According to r²SCAN+rVV10, TlCuF3 in I4/mcm has a maximum atomic magnetic moment μ_max of 0.73 μB, a saturation magnetisation μ_0M_s of 0.00 T and an energetic preference for ferromagnetism over the lowest-lying alternative ordering of -58 meV per magnetic atom.

At the r²SCAN level, cubic perovskite SrCoO₃ in Pm3̄m shows a maximum atomic magnetic moment μ_max of 2.17 μB, a saturation magnetisation μ_0M_s of 0.60 T and a magnitude of the spin polarization at the Fermi level of 64 %. Measurements on SrCoO3 (Pm-3m) find an ordered moment of 2.1 μB (cubic perovskite, polycrystal, for Co, electrochemical synthesis) and a saturation moment per atom of 0.5 μB (cubic perovskite).

According to r²SCAN+U, Zn2CrO4 in Fd-3m has a maximum atomic magnetic moment μ_max of 1.56 μB, a saturation magnetisation μ_0M_s of 0.00 T and an energetic preference for ferromagnetism over the lowest-lying alternative ordering of -2 meV per magnetic atom.

According to r²SCAN+rVV10, RuOCl3 in P42/mnm has a maximum atomic magnetic moment μ_max of 1.04 μB, a saturation magnetisation μ_0M_s of 0.00 T and an energetic preference for ferromagnetism over the lowest-lying alternative ordering of -142 meV per magnetic atom.

According to r²SCAN+U, Ba₂BiCoO₆ in I4/mmm has a maximum atomic magnetic moment μ_max of 2.86 μB, a saturation magnetisation μ_0M_s of 0.00 T and an energetic preference for ferromagnetism over the lowest-lying alternative ordering of -120 meV per magnetic atom.

At the r²SCAN level, TiMn2 in P63/mmc shows a maximum atomic magnetic moment μ_max of 2.85 μB, a saturation magnetisation μ_0M_s of 0.00 T, a magnitude of the spin polarization at the Fermi level of 0.0 % and an energetic preference for ferromagnetism over the lowest-lying alternative ordering of -134 meV per magnetic atom.

According to r²SCAN, Eu2ZnH4Br2 in C2 (remark: the magnetic order is undecided) has a maximum atomic magnetic moment μ_max of 6.73 μB, a saturation magnetisation μ_0M_s of 0.89 T and an energetic preference for ferromagnetism over the lowest-lying alternative ordering of 0.0 meV per magnetic atom.

According to PBE, CuCrCl3 in R-3c has a maximum atomic magnetic moment μ_max of 3.51 μB, a saturation magnetisation μ_0M_s of 0.45 T, a magnitude of the spin polarization at the Fermi level of 100 % and an energetic preference for ferromagnetism over the lowest-lying alternative ordering of 6 meV per magnetic atom.